{"formula": "Zr4NiCu", "sg": "P4/mcc, No. 124", "case": "(101) surface plane, film thickness 8.0 Å", "xc": "HISS+SOC", "theoretical VBM–CBM gap [eV]": 0.00}
{"formula": "Ti6Ta2Mo", "sg": "P-3, No. 147", "case": "(11-20) surface plane, film thickness 15.7 Å", "xc": "HSE06", "theoretical VBM–CBM gap [eV]": 0.00}
{"formula": "ZnTe", "sg": "P42/mnm", "case": "(100) surface, 11.1 Å film", "xc": "PBEsol", "theoretical VBM–CBM gap [eV]": 1.69, "measured": "bulk ZnTe (F-43m): band gap = 2.26 eV (298 K)"}
{"formula": "ScSbSe", "sg": "P4/nmm, No. 129", "xc": "SCAN+rVV10", "theoretical VBM–CBM gap [eV]": 0.00}
{"formula": "oP10-iron tetraboride", "case": "(010) surface plane, film thickness 5.3 Å", "xc": "PBEsol", "theoretical VBM–CBM gap [eV]": 0.00, "measured": "bulk FeB4 (Pnnm): band gap = 0 eV (a metal, no gap)"}
{"formula": "Zr3CoBi", "sg": "P21/m", "case": "(100) surface, 13.5 Å film", "xc": "HSE06", "theoretical VBM–CBM gap [eV]": 0.00}
{"formula": "RbTiSe2", "case": "film, in (001) orientation,, approximately 8 Å thick, indexed in the ordered unit cell, with Te on the outermost Se sites", "xc": "HISS", "theoretical VBM–CBM gap [eV]": 2.01}
{"formula": "Sc3RhGaAl2Sn2", "case": "film, in (010) orientation,, ~12 Å slab cut parallel to the {10-10} planes of the hexagonal parent structure", "xc": "HSE06", "theoretical VBM–CBM gap [eV]": 0.00}
{"formula": "SrMgAgZn", "sg": "R3m, No. 160", "xc": "WC", "theoretical VBM–CBM gap [eV]": 0.00}
{"formula": "La2CrAl3", "sg": "P63/mmc, No. 194", "case": "(10-10) surface plane, film thickness 14.8 Å", "xc": "HSE06", "theoretical VBM–CBM gap [eV]": 0.00}
{"formula": "triiron boride", "sg": "Pnma, No. 62", "xc": "HSE06", "theoretical VBM–CBM gap [eV]": 0.00}
{"formula": "chalcopyrite zinc silicon arsenide", "xc": "evGW@r²SCAN", "theoretical VBM–CBM gap [eV]": 1.73, "measured": "band gap = 1.7 eV (chalcopyrite, 300 K, direct)"}